First-principles data

| formula | space group | case | functional | remark | result | experiment |
|---|---|---|---|---|---|---|
| orthorhombic Ca3Pd6Bi5(001) | Pmmn | - | r2SCAN | - | surface energy 0.60 J/m² | - |
| tetragonal AgCdAlTe3(105) | I-42d | - | r2SCAN | perhaps lowered by a distortion | surface energy 0.33 J/m² | - |
| ZnIrB4C16N16 | C2/m | (001) surface | r²SCAN+rVV10 | - | surface energy 0.23 J/m² | - |
| CuZn2InSe4 | I-42m | (110) surface | r2SCAN | - | surface energy 0.42 J/m² | - |
| tetragonal NdCu2Si2 | I4/mmm | - | r2SCAN | - | formation energy -0.63 eV per atom | - |
| orthorhombic PbHfO3 (lead hafnium oxide) | Amm2 | - | HSE06 | - | calculated least direct gap 3.94 eV | PbHfO3 (perovskite, Pbam): band gap 3.4 eV (optical measurement) |
| orthorhombic La2TiO5 | - | - | HSE06 | - | net magnetic moment 0.00 μB per atom | - |
| monoclinic ScIn3N4 | Cm | - | HSE06 | - | calculated least direct gap 1.70 eV; calculated band gap with spin-orbit coupling 1.70 eV | - |
| HfZr3O | R3 | (11-23) surface | r²SCAN+rVV10 | - | surface energy 2.17 J/m² | - |
| epsilon-Ti2N | P42/mnm | (110) surface | r2SCAN | - | adsorption energy of H by r2SCAN -1.30 eV; adsorption energy of OH by r2SCAN -3.134 eV; adsorption energy of H less that of OH by r2SCAN 1.84 eV | - |
| cubic VFe14Ge | Pm-3m | - | r2SCAN | - | formation energy -0.05 eV per atom | - |
| tetragonal YZrMn4Ge4(102) | P4/mmm | - | r2SCAN | - | surface energy 1.20 J/m² | - |